First-principles data

Calculations on a (110)-oriented orthorhombic ZrCuTlSe$_3$ surface [Cmcm] (7.4 Å slab) with PBEsol yield an E$_{vac}$ − E$_{CBM}$ of 4.08 eV. Calculations on a (100)-oriented monoclinic Ga$_2$Zn$_3$Ag$_2$ surface [C2/m] (4.3 Å slab) with HSE06 yield a computed band gap E$_g$ of 0.00 eV. Calculations on a neutral Cu vacancy defect in hexagonal CuNi [P6$_3$/mmc] (36-atom simulation cell) with r2SCAN+rVV10 yield an average DOS within approximately ±0.4 eV of the Fermi level of 1.177 states/eV per atom. Calculations on a neutral Ge vacancy defect (3-fold site) in monoclinic PdSr$_2$Ge$_2$ [C2/m] (30-atom simulation cell) with r²SCAN yield an average DOS within approximately ±0.4 eV of the Fermi level of 0.513 states/eV per atom. With r2SCAN+rVV10, we obtain for PtTa2Te2Se4 [C2/m] a mean atomic volume of 23.9 Å^3/atom. With r²SCAN, we obtain for Co incorporated on the Pt sublattice (next to 3 Al and 6 Hf) in hexagonal AlPtHf [P$\bar{6}$2m] (1-in-9 replacement) an average DOS within approximately ±0.4 eV of the Fermi level of 0.323 states/eV per atom. With PBEsol, we obtain for the (10-10) surface of MgSc2Hf [R-3m] (5.5 Å film) a surface energy of 1.37 J/m^2. With PET-MAD-S 1.6 (machine-learned potential), we obtain for the (11-20) surface of W2MoN3 [P-6m2] (8.5 Å film) a surface energy of 2.00 J/m^2. Calculations on a (100)-oriented tetragonal SnGaIr$_2$Ba surface [P4/nmm] (8.9 Å slab) with r2SCAN+SOC yield a WF of 3.43 eV. Calculations on a neutral Hg-on-Se antisite (site 2 of 2) in trigonal Hg$_3$SeTe$_2$ [P3m1] (36-atom simulation cell) with HSE06 (remark: doubtful) yield a net μ$_{spin}$ per cell of 0.000 μB. Calculations on the neutral B interstitial in rhombohedral BiAu$_3$Mg$_4$ [R$\bar{3}$m] (32-atom host supercell, chemical potentials taken from the elemental phases) with HSE06 (remark: doubtful: it includes the strain energy of another functional's geometry) yield a formation energy E$_f$ of 2.38 eV. Calculations on a (010)-oriented film of Co$_3$IrRu (~7 Å thick, indexed on the ordered crystal's axes) with r²SCAN yield an average DOS within approximately ±0.2 eV of the Fermi level of 0.995 states/eV per atom, a spin polarisation of the electronic states near the Fermi level of -15.21 % and a largest local spin magnetic moment μ$_{spin}$ of 2.123 μB. With HSE06, we obtain for Ge substituting for Ga (site 2 of 3) in InGa6P7 [P1] (1 in 12) (remark: doubtful: it includes the strain energy of another functional's geometry) a ΔE$_{sub}$ of 2.19 eV. Calculations on a (10$\bar{1}$0)-oriented hexagonal FeTiP surface [P$\bar{6}$2m] (15.3 Å slab) with r²SCAN (remark: doubtful) yield a net magnetic moment μ of 0.38 μ_B/atom. With r2SCAN+SOC, we obtain for the (100) surface of TaNiSi [Pnma] (12.3 Å film) a computed band gap E$_g$ of 0.00 eV. With PBEsol, we obtain for rock-salt ZnO [Fm$\bar{3}$m] a mean atomic volume of 9.8 Å^3/atom. In experiments on ZnO (P63mc), the volume is 11.90 Å³/atom (293 K, diffraction).